Calculated properties

At the PBEsol level, Lu2Si2O7 (lutetium disilicate) [P2_1/m, no. 11] shows an electron effective mass of 0.43 m_e. According to rigid-ion Morse (force field), geikielite (magnesium metatitanate) [R-3, no. 148] (-2% [11-20] uniaxial strain) has a volume of 10 Å³/atom. Experimentally, unstrained MgTiO3 (R-3) has a volume of 10.25 Å³/atom (diffraction).